Calculated properties

DFT-r2SCAN predicts that infinite-layer CaCuO2 has an a-axis lattice constant of 3.833 angstrom and a lattice constant c of 3.164 angstrom. Experiment gives it a = 3.853, c = 3.177 Å (powder).
DFT-PBEsol gives Cd3ZnS3Se (space group Ima2, No. 46) an a-axis lattice constant of 8.146 angstrom, a unit-cell parameter b of 8.181 angstrom and a lattice constant c of 11.53 angstrom.
r²SCAN+rVV10 gives 2H-molybdenum diselenide an a-axis lattice constant of 3.309 angstrom and a lattice constant c of 13.10 angstrom. In the lab, MoSe2 (P63/mmc) shows a = 3.289, c = 12.92 Å (2H, powder X-ray diffraction).
DFT (LDA) gives ordered In0.75Ga0.25N (space group Pm, No. 6) an a-axis lattice constant of 5.543 angstrom, a unit-cell parameter b of 3.409 angstrom and a lattice constant c of 5.939 angstrom.
DFT-PBEsol gives InGa2N3 (space group P63mc, No. 186) an a-axis lattice constant of 3.293 angstrom and a lattice constant c of 16.22 angstrom.
DFT-PBEsol predicts that Al substituting for Mg (next to 1 S and 3 Se) in Mg3SSe2 (space group Imm2) (1 in 15) has an a-axis lattice constant of 4.117 angstrom, a unit-cell parameter b of 12.35 angstrom, a lattice constant c of 5.815 angstrom, a mean dopant–neighbour distance over the 4 closest atoms of 2.389 angstrom and an atomic volume change ΔΩ/Ω_0 of -0.965 %.
DFT-PBEsol gives an I-on-Te substitution (site 1 of 3) in a sheet of ordered Sb2S1.5Te1.5 (1 of 6 replaced) an a-axis lattice constant of 4.009 angstrom, a unit-cell parameter b of 7.209 angstrom, a thickness t measured between outermost atomic centres of 7.317 angstrom, a mean dopant–neighbour distance over the 6 closest atoms of 3.222 angstrom and a change in the in-plane area per atom of 2.525 %.
DFT-r2SCAN gives rock-salt MgS (space group Fm-3m) an a-axis lattice constant of 5.203 angstrom. When it is measured, a = 5.2 Å (cubic, 298 K).
DFT-PBEsol predicts that an Al-on-Zn substitution (site 5 of 5) in HgZn5S3Se3 (space group P3m1, No. 156) (doped with 6.67% aluminum) has an a-axis lattice constant of 3.952 angstrom, a lattice constant c of 19.54 angstrom, a mean dopant–neighbour distance over the 4 closest atoms of 2.421 angstrom and an atomic volume change ΔΩ/Ω_0 of 1.272 %.
PBE+D3(BJ) gives Hf2SSe2Te (space group P3m1, No. 156) (+1.2% biaxial strain in the (0001) plane, indexed on the ordered cell) an a-axis lattice constant of 3.755 angstrom and a lattice constant c of 12.28 angstrom.
r²SCAN+D3(BJ) predicts that a Sb-on-S substitution (site 3 of 7) in W3MoS7Se (space group P3m1, No. 156) (doped with 14.3% antimony) has an a-axis lattice constant of 3.182 angstrom, a lattice constant c of 25.80 angstrom, a mean dopant–neighbour distance over the 3 closest atoms of 2.877 angstrom and an atomic volume change ΔΩ/Ω_0 of 3.328 %.
DFT-PBEsol predicts that a vanadium-on-Mo substitution (site 1 of 2) in AgBiMo2O8 (space group I-4, No. 82) (1 of 4 replaced) has an a-axis lattice constant of 5.211 angstrom, a lattice constant c of 11.29 angstrom, a mean dopant–neighbour distance over the 4 closest atoms of 1.733 angstrom and an atomic volume change ΔΩ/Ω_0 of -2.738 %.
DFT-PBE predicts that an O-on-N substitution (site 2 of 6) in ordered In0.5Ga0.5N (space group P3m1, No. 156) (1 of 18 replaced) has an a-axis lattice constant of 3.396 angstrom, a lattice constant c of 16.78 angstrom, a mean dopant–neighbour distance over the 4 closest atoms of 2.156 angstrom and an atomic volume change ΔΩ/Ω_0 of 0.463 %.
DFT-PBEsol gives O substituting for N (next to 2 Nb and 4 Ta) in TaNbN2 (space group Pmm2) (25% O) an a-axis lattice constant of 2.896 angstrom, a unit-cell parameter b of 2.923 angstrom, a lattice constant c of 5.064 angstrom, a mean dopant–neighbour distance over the 6 closest atoms of 2.239 angstrom and an atomic volume change ΔΩ/Ω_0 of 0.721 %.
DFT-PBE predicts that an Ir-on-Ni substitution in half-Heusler ScNiSb (1 of 8 replaced) has an a-axis lattice constant of 6.156 angstrom, a mean dopant–neighbour distance over the 8 closest atoms of 2.702 angstrom and an atomic volume change ΔΩ/Ω_0 of 1.827 %.
DFT-r2SCAN predicts that a N-on-O substitution (site 1 of 4) in scandium tantalate (ScTaO4) (space group Pc, No. 7) (doped with 6.25% nitrogen) has an a-axis lattice constant of 5.061 angstrom, a unit-cell parameter b of 5.101 angstrom, a lattice constant c of 5.157 angstrom, a mean dopant–neighbour distance over the 4 closest atoms of 2.210 angstrom and an atomic volume change ΔΩ/Ω_0 of 0.406 %.